DFT results

crystal	symmetry	case	theory	remark	volume [Å³ per atom]	experimental value
ZnHg3STe3	Pmm2	-	GGA-PBEsol	-	30	-
Zn2WMoN4 (zinc tungsten molybdenum nitride)	P-6m2	-	AM05	-	10	-
Zr3S2Se2Te2	P3m1	ordering with P3m1 symmetry, 33% of pairs unlike	r2SCAN+D3(BJ)	-	26	-
Cd4S3Se	Pc	-	r²SCAN	-	26	-
intermetallic La3Cd2Sn4	C2/m	-	GGA-PBEsol	-	28	-
intermetallic Zr6PdGa	Pm-3	-	GGA-PBEsol	-	20	-
C2H5N3O3	Cc	at p = 4 GPa	rVV10	-	7	C2H5N3O3 (Cc) at ambient pressure: volume 8.42 Å³/atom (77 K, diffraction)
Fe2CoNiB4 (iron cobalt nickel boride)	Cm	-	GGA-PBEsol	doubtful: it relaxed to a cell whose proportions differ from the given one's by over 8%	8	-
CoSn2 (cobalt distannide)	I4/mcm	-	GGA-PBEsol	-	18	volume 18.42 Å³/atom (diffraction)
Ba2VO3H	Immm	-	PET-OMat-S (machine-learned potential)	-	16	-
Ir8Ge (iridium germanide)	I4/mmm	(110)-plane biaxial strain: +3%	GGA-PBEsol	-	15	-
RbBrCl2	R-3m	-1% biaxial strain in the (0001) plane	r²SCAN	-	30	-
TlInP2S6	P21	-	GGA-PBEsol	-	25	-
intermetallic ScCu4Cd	F-43m	-	GGA-PBEsol	-	14	-
Cd3Zn5Te8 (cadmium zinc telluride)	R3m	at p = 6 GPa	bond-order (force field)	-	27	-
α-carbon monoxide	-	under uniaxial strain of -1.2% in the [001] direction	r2SCAN+D3(BJ)	-	20	-
Pb5HgS3Te3	P3m1	-	GGA-PBEsol	-	28	-
Y6NiGe2 (yttrium nickel germanide)	P-62m	(10-10)-plane biaxial strain: +1%	GGA-PBEsol	-	24	-
GaAl3As4	R3m	-	CHGNet 0.3.0 (machine-learned potential)	-	24	-
Pb2Hf2ZrO8	C2/m	at 20 GPa	r²SCAN	-	14	-
Hf2CoAl3	P63/mmc	-	GGA-PBEsol	-	16	-
Cu2ZnSiS4	Pc	-	HSE06	-	18	Cu2ZnSiS4 (Pmn21): volume 18.26 Å³/atom (296 K, diffraction)
Ga3Al5N7Sb	P3m1	-	OFR2	-	13	-
intermetallic Ta7W5	Cmmm	-	GGA-PBEsol	-	17	-